Computed values

1. trigonal Ba₃LaSn₂O₉ (barium lanthanum tin oxide) in P3̄m1, trigonal, Al-for-Sn substitution, 1-in-4 replacement: HSE substitution energy -0.58 eV
2. trigonal intermetallic Ru₃RhPt in P3m1, trigonal, Pd-for-Rh substitution (next to 6 Rh and 6 Ru), 25% Pd doping: r²SCAN DOS near EF (about ±0.4 eV) 1.049 states/eV per atom
3. Au3GeSb in P-1, (010) surface, 12.4 Å film: GGA-PBEsol average nearest-neighbor distance 2.612 Å, vertical distance between the film's topmost and bottommost nuclei 10.94 Å, separation of the closest pair of atoms 2.469 Å
4. Ti3PdAl2 in Cmmm: DFT-LDA (remark: doubtful: it includes the strain energy of another functional's geometry) E_form -0.50 eV atom⁻¹
5. rhombohedral Al3 As5 Ga4 P2 in R3m, rhombohedral, Si-for-Ga substitution (site 3 of 4), 1-in-12 replacement: GGA-PBEsol (remark: doubtful: it relaxed to a cell whose proportions differ from the given one's by over 8%) substitution energy 1.35 eV
6. monoclinic NbWS₄ (niobium tungsten sulfide) in Cm, monoclinic, Ta-for-Nb substitution (site 1 of 2), 1-in-6 replacement: r²SCAN (remark: doubtful: it includes the strain energy of another functional's geometry) substitution energy 0.00 eV
7. (001) orthorhombic Ag2 Ra1 Se4 Si1 surface in I222, orthorhombic, 8.4 Å slab: r²SCAN conduction band minimum below the vacuum level 3.33 eV
8. hexagonal intermetallic Zr₆FeAl₂ in P6̄2m, hexagonal, neutral Al vacancy, cell size N_atoms = 27: r²SCAN DOS near EF (about ±0.4 eV) 1.077 states/eV per atom
9. monoclinic Hf₂Ta₃Sb₄ (hafnium tantalum antimonide) in Cm, monoclinic: MS1 (remark: doubtful: it includes the strain energy of another functional's geometry) ΔH_mix relative to Hf₅Sb₄ (I4/m) and Ta₅Sb₄ (I4/m) 38.38 meV per atom
10. tetragonal Cu2 S4 Si1 Sr1 in I4̄2m, tetragonal, In-for-Si substitution, 1-in-4 replacement: HSE calculated largest Eg near the Fermi energy 2.244 eV, calculated electronic gap between occupied and empty levels 0.000 eV; vs measured: undoped Cu2 S4 Si1 Sr1 (P3121): band gap 3.04 eV (powder, 295 K, diffuse reflectance)
11. hexagonal BaAuP (barium gold phosphide) in P6₃/mmc, hexagonal, Sn-for-P substitution, 5.56% Sn doping: TM DOS near EF (about ±0.4 eV) 0.189 states/eV per atom
12. (001) triclinic potassium hydrogen selenite surface in P1̄, triclinic, 11.7 Å slab: HSE calculated band gap 5.74 eV
13. Mg7YZn5 in C2, Ga substituting for Zn (12-fold site), 1 in 10: DFT-LDA (remark: doubtful: it includes the strain energy of another functional's geometry) substitution energy -0.28 eV
14. hexagonal TaW₂MoP₄ (tantalum tungsten molybdenum phosphide) in P6̄m2, hexagonal, Cl-for-P substitution (next to 3 Ta and 3 W), 1-in-16 replacement: r²SCAN lattice parameter a 3.254 Å, lattice constant c 12.93 Å, mean distance between the dopant and its 6 nearest neighbours 2.562 Å, per-atom volume change ΔV/V0 0.355 %
15. (110) monoclinic Br4 Cl2 Re1 Tl2 surface in C2/m, monoclinic, 17.2 Å slab: HISS (remark: not the ground state) conduction band minimum below the vacuum level 4.13 eV
16. (100) tetragonal Ga1 In2 P1 Sb2 surface in I4̄m2, tetragonal, 4.4 Å slab: DFT-LDA VBM depth below vacuum 4.80 eV